DFT results

Compound & System & Method & Remark & Result & observed \\
\hline
polar orthorhombic (space group No. 29) Hf$_{0.5}$Zr$_{0.5}$O$_{2}$ with Ca on 3.12% of cation sites, compensating V_O on 1.56% and uncompensated V_O on 1.56% of O sites & stress-free, one quasi-random Zr16Hf15CaO62 cell & GGA-PBEsol & not checked against measurements & lattice parameter a 5.225 angstrom; lattice parameter b 5.043 angstrom; c lattice parameter 5.075 angstrom & - \\
Cu3Au-type NaPb$_{3}$ & - & RPBE & - & lattice parameter a 5.022 angstrom & a = 4.88 Å (fcc) \\
4-formula-unit SrTiO$_{3}$ perovskite supercell with 1 Hf substituted for Ti & (001) film at -3% biaxial strain, space group P4, pseudocubic axes a ≤ b & r²SCAN+rVV10 & not checked against measurements; for one orientation of the dopants & lattice parameter a 3.827 angstrom; b 3.827 angstrom; unit cell parameter c 4.072 angstrom; V per formula unit 59.64 Å³; avg. ∠M–X–M (X = anion linking MX₆ octahedra) 166.8 degrees & - \\
L12 LaSn$_{3}$ & - & r²SCAN & - & lattice parameter a 4.801 angstrom & a = 4.774 Å (quoted from Gambino et al.) \\
wurtzite Al0.67Sc0.33N with Ca on 4.17% of the cation sites and Si on 4.17% of the cation sites & stress-free, one quasi-random Al28Sc16Si2Ca2N48 cell & r²SCAN+rVV10 & not checked against measurements & lattice parameter a 3.278 angstrom; c lattice parameter 5.033 angstrom & - \\
(Mg, W) co-doped SrTiO$_{3}$ perovskite (1 Mg and 1 W on Ti sites per 4 f.u.) & lowest arrangement found, stress-free, space group P-1, pseudocubic axes a ≤ b ≤ c & DFT-LDA & not checked against measurements & lattice parameter a 3.864 angstrom; b 3.864 angstrom; unit cell parameter c 3.918 angstrom; V per formula unit 58.51 Å³; avg. ∠M–X–M (X = anion linking MX₆ octahedra) 169.0 degrees & - \\
anatase polymorph of TiO$_{2}$ with 1 O-site vacancy and substitution of 1 Ti by Ba per 16 formula units & lowest arrangement found, stress-free, space group P1, the ideal anatase cell's axes a ≤ b & GGA-PBEsol & not checked against measurements; the anatase cell is partly reconstructed & lattice parameter a 3.770 angstrom; b 3.817 angstrom; unit cell parameter c 9.706 angstrom; V per formula unit 34.89 Å³; largest deviation of α, β or γ from 90° 1.9 degrees & - \\
polar orthorhombic (Pca21) Hf$_{0.5}$Zr$_{0.5}$O$_{2}$ with Ba on 3.12% of the cation sites and compensating vacancies on 1.56% of the O sites & (111) film at -3% biaxial strain, one quasi-random Zr16Hf15BaO63 cell & GGA-PBEsol & not checked against measurements & lattice parameter a 5.193 angstrom; lattice parameter b 4.988 angstrom; c lattice parameter 5.030 angstrom & - \\
B-substituted wurtzite AlN (8.33% cation-site substitution) & (0001) film at +1% biaxial strain, one quasi-random Al44B4N48 cell & r²SCAN & not checked against measurements & lattice parameter a 3.095 angstrom; c lattice parameter 4.884 angstrom & - \\
Ti-substituted Pca2₁ Hf$_{0.5}$Zr$_{0.5}$O$_{2}$, 18.8% of cation sites & stress-free, one quasi-random Hf13Zr13Ti6O64 cell & GGA-PBEsol & not checked against measurements & lattice parameter a 5.222 angstrom; lattice parameter b 4.973 angstrom; c lattice parameter 5.013 angstrom & - \\
wurtzite GaN co-doped with Ca (8.33% of cation sites) and Zr (8.33% of cation sites) & stress-free, one quasi-random Ga40Ca4Zr4N48 cell & HSE & not checked against measurements & lattice parameter a 3.274 angstrom; c lattice parameter 5.231 angstrom & - \\
rutile phase of TiO$_{2}$ & (001) film strained 25% of the way to the lattice of MoO2, space group I212121, the ideal rutile cell's axes a ≤ b & DFT-LDA & not checked against measurements; its symmetry isn't settled & lattice parameter a 4.617 angstrom; b 4.617 angstrom; unit cell parameter c 2.894 angstrom; V per formula unit 30.85 Å³ & - \\